SrHf7O15 (P-1) by DFT (r2SCAN) → atomic volume 12.0 Å³ per atom
PbLa6HfO12 (R-3) by r2SCAN+rVV10 → G 40 GPa, E 108 GPa
Bi4O7 (P-1) by hybrid DFT (HSE06) → calculated minimum direct band gap 2.53 eV, calculated E_g (with SOC) 2.33 eV, density 9.13 g cm⁻³, energy relative to competing phases 4 meV/atom [observed: band gap 1.89 eV (optical gap quoted from earlier work), band gap 1.82 eV (powder, UV-vis diffuse reflectance)]
TlCu16B15S32 (P-4) by r2SCANh → atomic volume 14.5 Å³ per atom
Pb4Al6O13 (I-43m) by DFT (r2SCAN) → G 23 GPa, E 63 GPa
Pt14PTe13 (R3), (0001) facet by the study of adsorption in HSE06+D4 (starting from r2SCAN's structures) → ΔE_ads of H (HSE06-D4) -0.49 eV, adsorption energy E_ads of CO calculated using HSE06 with the D4 dispersion correction -0.38 eV, difference in adsorption energies (H minus CO) at the HSE06-D4 level -0.11 eV
CrAlB4 (P6/mmm) by DFT (r2SCAN) → G 147 GPa, E 351 GPa
CsBaHO (F-43m) by DFT (r2SCAN) → bulk modulus 23 GPa
MgIr2S4 (Fd-3m) by r2SCAN+rVV10 → atomic volume 18.5 Å³ per atom
CsTh3N4 (R-3m), (0001) facet by r2SCAN+rVV10 → surface energy per unit area 0.42 J m-2
SrBi2O6 (P-31m), (0001) facet by DFT (r2SCAN) → ionization potential (IP) 5.60 eV
WMo2O6 (P42/mnm) by r2SCAN+U+rVV10 → atomic volume 11.8 Å³ per atom
In2GeTe6 (C2/c) by r2SCANh → calculated band gap 1.51 eV
NiGe2O6 (P42/mnm) by HSEsol → calculated minimum direct band gap 1.76 eV, calculated E_g (with SOC) 1.75 eV, density 6.28 g cm⁻³, energy relative to competing phases 139 meV/atom
KAcO2 (R-3m) by DFT (r2SCAN) → magnetization M 0.00 μB/atom
Th3Sc3Zr4Pt7Au3Pb7Sn3 (R3m) by r2SCAN+rVV10 → density 11.60 g cm⁻³, energy relative to competing phases 31 meV/atom, cohesive energy E_c 5.63 eV atom⁻¹